DFT results

NbSbP2O10 (P4mm), -1.6% isotropic strain within the (001) plane by PET-MAD-S 1.6 (machine-learned potential) => volume 11.4 Å³ per atom
Na6OTe2 (Fm-3m) by LAK => volume 25.0 Å³ per atom
Pd3Hg (I4/mmm) by r²SCAN+SOC => volume 16.1 Å³ per atom
Ti3NbGa2N2 (P3m1) by GGA-PBEsol => volume 13.0 Å³ per atom
YVO4 (I41/amd) by r²SCAN => volume 13.3 Å³ per atom; vs lab value: volume 13.28 Å³/atom (diffraction)
ε-tantalum(III) nitride (P-62m) by OFR2 => volume 11.3 Å³ per atom; vs lab value: volume 11.34 Å³/atom (diffraction)
Nb2Co5Rh (I4/mmm) by PET-OMat-S (machine-learned potential) => volume 12.6 Å³ per atom
L12 CrPd3 (Pm-3m) by PET-OMat-S (machine-learned potential) => volume 14.8 Å³ per atom